| Crystal | Space group | Case | Method | Remark | Result | measured |
|---|---|---|---|---|---|---|
| Ge1 O6 Zr2 | Immm | under 4 GPa pressure | PBEsol | - | volume 10.1 Å³ per atom | - |
| ReO3-type tungstia | - | - | rVV10 | - | volume 14.2 Å³ per atom | WO3 (P21/c): volume = 13.24 Å³/atom (diffraction) |
| layered hexagonal AlN | P63/mmc | started as P63/mmc | PBEsol | - | shear modulus (Hill average) 122.8 GPa; Young's modulus (Hill average) 309.3 GPa; energy relative to the zinc blende structure 68.83 meV/atom; Poisson's ratio (Hill average) 0.259; longitudinal speed of sound in a polycrystal 10.41 km/s | AlN (P63mc): shear modulus = 131 GPa, Young's modulus = 350 GPa (typical value), Poisson's ratio = 0.24 (ceramic); AlN (wurtzite, P63mc): longitudinal speed of sound = 10127 m/s |
| Ba1 Hf3 O9 Sr2 | P4/mmm | - | r2SCAN | - | hole mass (harmonic mean over directions) 1.312 m_e | - |
| C5 Ti1 W3 Zr1 | R3m | under 6 GPa pressure | optB88-vdW | - | density of states within about 0.2 eV of the Fermi level 0.435 states/eV per atom | - |
| Al1 In1 N4 Sc1 Y1 | Cm | uniaxially strained by -2.4% along [001] | rSCAN | - | hole mass (harmonic mean over directions) 0.671 m_e | - |
| ordered Ba<sub>0.5</sub>Sr<sub>0.5</sub>HfO<sub>3</sub> | P4/mmm | (001)-plane biaxial strain: -2% | PBE | - | strain normal to the (001) plane 0.976 % | - |
| Cd1 P1 Te3 | C2/m | - | HSE06@PBE | - | theoretical band gap 0.93 eV | - |
| ordered Sn<sub>0.25</sub>Si<sub>0.75</sub> | P3m1 | uniaxially strained by +3.6% along [1-100] | PBEsol | without LO-TO splitting | highest zone-center phonon 452 cm⁻¹ | - |
| ordered Ni<sub>2</sub>Ge<sub>0.75</sub>Si<sub>0.25</sub> | Pmm2 | uniaxially strained by +0.75% along [010] | r2SCAN | - | longest distance from Ge to its first shell of neighbours 2.632 Å; mean transverse strain -0.162 % | - |
| F1 Mg2 Sc1 Se3 | P-6m2 | - | PBE | - | theoretical smallest direct gap 1.505 eV | - |
| Ag1 Li1 Nb2 O6 | R3 | - | PBE | - | theoretical band gap 2.22 eV | - |
| ordered Mg<sub>0.75</sub>Zn<sub>0.25</sub>S | Cmmm | - | revPBE | doubtful: it includes the strain energy of another functional's geometry | formation energy -1.20 eV per atom | - |
| I1 K1 Pt1 S6 | P312 | - | PBE | doubtful: the gap is so narrow that the bands may be crossed or inverted | theoretical band gap 0.10 eV | - |
| Sr2Mn2O5 | P4/mmm | no spin | LAK | doubtful: it includes the strain energy of another functional's geometry | energy relative to the ferromagnetic start 2368 meV per Mn atom | - |
| lonsdaleite elemental silicon | - | (0001)-plane biaxial strain: -1.5% | HSE06@PBE | - | theoretical smallest direct gap 1.973 eV | unstrained Si (Fd-3m): smallest direct gap = 3.4 eV (298 K, at Γ) |
| C1 N1 Zr2 | P4/mmm | uniaxially strained by +0.75% along [100] | PBEsol | - | lattice constant c 4.604 Å; density 7.032 g/cm³; mean distance to the nearest neighbour 2.302 Å; shortest distance from Zr to its first shell of neighbours 2.302 Å; longest distance from Zr to its first shell of neighbours 2.312 Å; mean transverse strain -0.167 % | - |
| ordered Ge<sub>0.5</sub>Si<sub>0.5</sub>C | P-4m2 | (001)-plane biaxial strain: -2.25% | PBE | - | lattice constant a 3.107 Å; lattice constant c 4.552 Å; density 4.715 g/cm³; mean distance to the nearest neighbour 1.908 Å; shortest distance from Si to its first shell of neighbours 1.889 Å; longest distance from Si to its first shell of neighbours 1.889 Å | - |
| ilmenite TiFeO<sub>3</sub> | R-3 | shear strain of +6.75% between the [1-100] and [0001] directions | PBEsol | - | density of states within about 0.2 eV of the Fermi level 0.355 states/eV per atom; spin polarisation near the Fermi level -100 %; largest spin moment on one atom 3.525 μB; energy relative to the unstrained cell 7.203 meV/atom; shear stress 3.486 GPa | unstrained TiFeO3 (R-3): ordered moment = 4 μB (for Fe, approximate, neutron diffraction) |
| Co1 Mn1 O6 Y2 | P-6m2 | - | LDA | - | theoretical band gap 0.00 eV | - |
| ordered GaP<sub>0.8</sub>As<sub>0.2</sub> | I-4m2 | - | SevenNet-0 (machine-learned potential) | - | volume 21.3 Å³ per atom | - |
| ordered GaSe<sub>0.5</sub>S<sub>0.5</sub> | P-6m2 | uniaxially strained by -2% along [1-100] | PET-OMAD-S+D3(BJ) (machine-learned potential) | - | volume 21.3 Å³ per atom | - |
| Au1 Bi4 Rh1 | I422 | - | MACE-MPA-0 (machine-learned potential) | - | lowest optical phonon at the zone centre (negative if imaginary) 19.00 cm⁻¹ | - |
| ZrVMn | Imma | - | r2SCAN+rVV10 | - | density of states within about 0.2 eV of the Fermi level 0.734 states/eV per atom | - |
| AuInNI | R3m | on the lattice of AuGaNI | r2SCAN+D3(BJ) | - | mean distance to the nearest neighbour 2.561 Å; mean distance from the In site to its 3 nearest neighbours 2.037 Å | - |
| Sn2SeTe3 | P-6m2 | on the lattice of Mo2SeTe3 | LDA | - | theoretical band gap 0.00 eV | - |
| molybdenum(IV) telluride | - | sheet, uniaxially strained in-plane by +1.6%, normal to a shortest lattice vector | Stillinger-Weber (force field) | - | lowest optical phonon at the zone centre (negative if imaginary) 116.7 cm⁻¹ | - |
| ordered BaZr<sub>0.5</sub>Ti<sub>0.5</sub>O<sub>3</sub> | P4mm | - | PBE | doubtful | hole mass (harmonic mean over directions) 1.243 m_e | - |
| iron monosulfide | R-3m | - | CHGNet 0.3.0 (machine-learned potential) | - | volume 13.5 Å³ per atom | FeS (P-62c): volume = 15.10 Å³/atom (diffraction) |
| C1 Cr2 N1 Nb2 | P4mm | uniaxially strained by -1.5% along [100] | r2SCAN | - | lattice constant c 7.320 Å; density 7.798 g/cm³; mean distance to the nearest neighbour 2.071 Å; shortest distance from C to its first shell of neighbours 2.046 Å; longest distance from C to its first shell of neighbours 2.290 Å; mean transverse strain 0.406 % | - |
| rutile vanadium(IV) oxide | P4<sub>2</sub>/mnm | - | vdW-DF2 | doubtful: it includes the strain energy of another functional's geometry | formation energy -2.65 eV per atom | formation enthalpy = -713 kJ/mol, or -2.46 eV/atom (tetragonal) |
| Ni | Fm-3m | - | PBEsol | - | mean distance to the nearest neighbour 2.453 Å; lattice constant a 3.468 Å; mean distance from the Ni site to its 12 nearest neighbours 2.453 Å | a = 3.524 Å (fcc, 298 K) |